DFT results

Formula  Space group  System  expt.  Functional  Result
Mg2S2Cl3  P-1  -  -  r2SCAN  volume 26.8 Å³ per atom
SnGa6Zn3Ge2As3P9  Cm  -  -  PBEsol  net moment 0.00 μB per atom
sodium lanthanum titanate (NaLaTi2O6)  C2/m  (021) surface  -  r2SCAN  ionization potential 6.29 eV
LiCuO  I4/mmm  -  -  the study of doping limits (r²SCAN, against HSE06's band edges)  p-type doping limit above the valence-band top 0.08 eV; n-type doping limit below the conduction-band bottom 0.43 eV
ZnCd2Li6Si3Se12  Pc  -  -  r²SCAN+rVV10  bulk modulus 38 GPa
NiZrGe (201)  Pnma  spin polarisation off  -  r²SCAN+rVV10  work function 3.87 eV
NbSc4Ge3  I4/mcm  -  -  LDA  energy of formation -0.84 eV per atom
AgSO3  P321  (01-11) surface  -  r²SCAN+rVV10  surface energy 0.42 J/m²
ScCsTeSe  P63mc  -  -  r²SCAN+rVV10  net moment 0.00 μB per atom
Cu2LiSbS4  I-4  -  -  HSE06+D3  calculated least direct gap 1.53 eV; calculated band gap with spin-orbit coupling 1.53 eV; density 4.17 g/cm³; energy above competing phases 6 meV/atom
CaLaCoCuGe2N2  Pmm2  (111) surface  -  r2SCAN  adsorption energy of whole NH3 in r2SCAN -0.75 eV
YCu2ScTe2Se2  R3m  interstitial H  -  the study of a defect (r²SCAN, against HSE06's band edges)  defect's formation energy in mid-gap, under the growth that favours it 1.34 eV
Ni3La4  I-43d  face: (1 0 0)  -  PBEsol, with faces that a learned potential relaxed and DFT didn't  formation energy of a 5 nm particle, from slabs that a learned potential relaxed and DFT didn't -0.026 eV per atom
beryllium difluoride (BeF2)  C2/m  (13-1) surface  -  r²SCAN+rVV10  surface energy 0.42 J/m²
CaV3O8  C2/m  -  -  HSE06  volume 13.4 Å³ per atom
Cd2Cu3Si  P4132  -  -  r2SCAN  net moment 0.00 μB per atom
Sn2Hf8Sc2N9 (001)  P4/mmm  -  -  RPBE  adsorption energy of O by RPBE -1.42 eV
SbAs3O9  P21/c  -  -  HSEsol  volume 17.1 Å³ per atom
BaNi2As2O8  R-3  -  ordered moment = 2 μB (for Ni, 4.2 K, neutron diffraction)  r2SCAN  largest atomic moment 1.66 μB; magnetisation 0.00 T; lead of parallel spins over the best other order -7 meV per magnetic atom
Fe6AlGe  P4/mmm  (112) surface  -  r2SCAN  surface energy 1.98 J/m²
Al2ZnAs2Te  Cmc21  -  -  r2SCAN  volume 24.7 Å³ per atom
Co8Y7O24  Cm  -  -  r2SCAN  energy of formation -2.38 eV per atom
Pb3Ti8O4  C2/m  -  -  r2SCAN  largest atomic moment 0.09 μB; magnetisation 0.04 T; size of the spin polarisation at Fermi level 8 %
Ta3Re2  I4/mmm  (112) surface  -  PBEsol  surface energy 3.53 J/m²